r²SCAN gives Cs2AgGaF6 (Fm-3m, no. 225) a volume of 17 Å³/atom. r2SCAN+rVV10 predicts that CsCuMoS4 (I-4) has a volume of 26 Å³/atom. r²SCAN predicts that K2CdCl2F2 (I4/mmm) has a volume of 22 Å³/atom. r²SCAN predicts that LiZnBO3 (C2/c, no. 15) has a volume of 10 Å³/atom. r²SCAN gives Ba4AlSi3 (C2/m, no. 12) a volume of 33 Å³/atom. rev-vdW-DF2 gives SnP2Se6 (R3, no. 146) a volume of 26 Å³/atom. r2SCAN+rVV10 predicts that BaPb2As2 (R-3m, no. 166) has a volume of 32 Å³/atom. r2SCAN+rVV10 gives CaMg2Bi2 (P6_3/mmc, no. 194) a volume of 30 Å³/atom. In the lab, CaMg2Bi2 (P-3m1) shows a volume of 29.57 Å³/atom (173 K, diffraction). r2SCAN+rVV10 predicts that Li2(NH3)CN2 (P1, no. 1) has a volume of 11 Å³/atom. r²SCAN predicts that MoPd3Cu2H (P4/mmm, no. 123) has a volume of 12 Å³/atom. r2SCAN+rVV10 gives rhodium ditelluride (Pnnm, no. 58) a volume of 24 Å³/atom. In the lab, RhTe2 (Pa-3) shows a volume of 22.27 Å³/atom (diffraction). HSE06 gives ScCuSn (P63mc) a volume of 19 Å³/atom. r²SCAN predicts that BaCa3Pt (Pm-3m) has a volume of 38 Å³/atom. r²SCAN gives MoCu3Be8 (P3m1, no. 156) a volume of 9 Å³/atom. r2SCAN+rVV10 predicts that H6Si5O2F4 (P1, no. 1) has a volume of 15 Å³/atom. r²SCAN predicts that ScMg4 (R-3m) has a volume of 23 Å³/atom.